First-principles data

* zirconium(IV) silicate [F-43m]: DFT-r2SCAN ρ_calc 2.17 g/cm^3, energy relative to the most stable decomposition products 227 meV atom⁻¹, crystal binding energy relative to isolated atoms 6.82 eV/atom; vs measured: ZrSiO4 (phase not stated): density 4.56 g/cm³ (tetragonal)
* β-WB [Cmcm], no spin: DFT-r2SCAN V/N 10.3 Å³/atom; vs measured: WB (I41/amd): volume 10.27 Å³/atom (diffraction)
* Au2PbSb [P-6m2]: DFT-r2SCAN ρ_calc 12.17 g/cm^3, energy relative to the most stable decomposition products 0 meV atom⁻¹, crystal binding energy relative to isolated atoms 3.10 eV/atom, electronic density of states at the Fermi level N(EF) 0.40 per eV per atom
* rhombohedral tetraaluminium tricarbide [R-3m]: the RPA on formation and cohesion (on r²SCAN's orbitals) compound formation energy from RPA total energies -0.30 eV/atom, atomisation energy per atom within the random phase approximation (RPA) 5.19 eV/atom; vs measured: formation enthalpy -51.6 kcal/mol (298 K)
* SmBi3O6 [Pa-3], (111) surface: DFT-r2SCAN γ_surf 0.55 J/m²
* Ag2HgSiSe2S2 [C2], (100) surface: band alignment in G0W0 (on r²SCAN's bands) IP (G0W0) 5.98 eV, electron affinity χ of the lowest-energy surface from G_0W_0 4.49 eV
* Cs2AgNbSe4 [Fddd]: r²SCAN+rVV10 ρ_calc 4.71 g/cm^3, energy relative to the most stable decomposition products -24 meV atom⁻¹, crystal binding energy relative to isolated atoms 3.91 eV/atom
* Ir3Si5 [P21/c], Cu interstitial defect (Cu_i): a hydrogen-like model (on r²SCAN's band mass) (remark: a hydrogen-like estimate) donor level below the CBM 0.03 eV, ionization energy of the deepest defect level, measured from the nearer band edge 0.03 eV
* YZr4N4 [I4/m]: DFT-r2SCAN V/N 14.0 Å³/atom
* Ca2Zn(PO4)2 [P-1]: DFT-r2SCAN bulk modulus B0 75 GPa
* MgGa2Te2Se2 [C2]: HSEsol calculated smallest direct gap 2.34 eV, calculated SOC-corrected band gap 2.17 eV, ρ_calc 4.86 g/cm^3, energy relative to the most stable decomposition products 31 meV atom⁻¹
* lanthanum nickel dicarbide [Amm2]: DFT-r2SCAN formation enthalpy -0.34 eV/atom
* CrSCl [Pmmn]: r²SCAN+rVV10 interlayer sliding barrier 6.01 meV/Å²
* Gd3InSi [Cmmm], (120) surface: DFT-r2SCAN γ_surf 1.07 J/m²
* Zr3AlN [Pm-3m]: r²SCAN+rVV10 shear modulus of elasticity 19.4 GPa, Young's modulus of elasticity 55.8 GPa
* NaBeMnF5 [P-1]: r²SCAN+U shear modulus of elasticity 24 GPa, Young's modulus of elasticity 62 GPa